Benchmark for ThNi2Si2 (I4/mmm)

Volume
- calculated, PBE: 15.98 Å³/atom
- calculated, PET-OMat-S (machine-learned potential): 15.87 Å³/atom
- calculated, PBEsol: 15.48 Å³/atom
- calculated, r2SCAN: 15.77 Å³/atom
- lab: 15.87 Å³/atom (diffraction)

Lattice constant c
- calculated, PBEsol: 9.432 Å
- lab: 9.551 Å (ThCr2Si2 type, X-ray diffraction)

Density
- calculated, PBEsol: 8.7 g/cm³
- calculated, r2SCAN: 8.54 g/cm³
- calculated, PBE: 8.43 g/cm³
- lab: 8.49 g/cm³ (ThCr2Si2 type, X-ray density, X-ray diffraction)